First-principles data

Experiment gives BaCl2 (Pnma) a bulk modulus of 47.2 GPa. At the GGA-PBEsol level, cubic BaCl2 shows a bulk modulus of 34 GPa. As measured, Be (hcp, P63/mmc) at ambient pressure has a bulk modulus of 115 GPa (powder, 300 K, X-ray diffraction under compression). At the GGA-PBEsol level, Be (No. 194) (under an applied pressure of 4.5 GPa) shows a bulk modulus of 139 GPa.